Simulation summary

Crystal, Space group, Case, Method, Remark, Volume [Å³ per atom], expt.
orthorhombic ordered In0.5Ga0.5As0.5P0.5, "Pmm2, no. 25", superlattice period 1 + 1, DFT-PBEsol, -, 24.0, -
rhombohedral Pb2CGe, "R3m, no. 160", -, PET-MAD-S 1.6 (machine-learned potential), -, 25.3, -
tetragonal BiLi4Ag2Sb, "P4/nmm, no. 129", superlattice period 2 + 2, DFT-PBEsol, "doubtful: the cells may differ in a second way, such as a distortion that only some of them made, so their differences needn't come from the stated change", 17.7, -
trigonal BiNaTeSe, "P3m1, no. 156", superlattice period 3 + 3, PET-MAD-S 1.6+D3(BJ) (machine-learned potential), -, 36.2, -
LaYGe4, P6/mmm, 1 + 1 superlattice, DFT-PBEsol, -, 22.0, -
Co2PdPtNi2, P3m1, 1 + 1 superlattice, EAM (force field), -, 12.4, -
monoclinic ordered In0.25Ga0.25Al0.5P, "Pm, no. 6", superlattice period 3 + 3, PET-MAD-S 1.6+D3(BJ) (machine-learned potential), -, 21.4, -
rhombohedral Ni2Pt2Co, "R3m, no. 160", -, EAM (force field), -, 12.4, -
BaAuBi, P63/mmc, -, DFT-r2SCAN, -, 33.1, volume = 31.84 Å³/atom (diffraction)
monoclinic PbGePAs, "Cm, no. 8", -, PET-OMat-S (machine-learned potential), -, 23.1, -
monoclinic ordered Sn0.5Ge0.5Te, "Cm, no. 8", -, DFT-PBE, -, 30.8, -
cubic CsTlCl3 (cesium thallium trichloride), "Fm-3m, no. 225", -, PET-OMAD-S (machine-learned potential), -, 33.6, -
MoWGe2Si2, Cmm2, 2 + 2 superlattice, PET-OMat-S (machine-learned potential), -, 14.5, -
monoclinic SnZrSe2S2, "Cm, no. 8", superlattice period 1 + 1, r2SCAN+D3(BJ), -, 24.7, -
hexagonal MoTiSiGe, "P-6m2, no. 187", superlattice period 4 + 4, DFT-PBE, -, 15.6, -
trigonal CrAlTa2Ti4C4, "P-3m1, no. 164", superlattice period 2 + 2, PET-OMat-S (machine-learned potential), -, 12.8, -